Task: estimate the GW (G0W0@PBEsol) result for tetragonal B3As2Sb (I-4m2).
Answer: calculated band gap 1.3 eV

Q: What does PBEsol+DMFT give for Ti3PbB (Pm-3m) (on the lattice of Ti3GaB)?
A: The calculated band gap is 0.0 eV.

Task: estimate the HSE result for NiAs-type ScTe (P63/mmc) (+3% uniaxial strain along [11-20], other dimensions held).
Answer: calculated band gap 0.0 eV

When unstrained Mg (P63/mmc) is measured, the band gap is 0 eV (a metal, no gap).
Task: estimate the HSE result for hcp Mg (P63/mmc) (-3.6% uniaxial strain along [11-20]).
Answer: calculated band gap 0.0 eV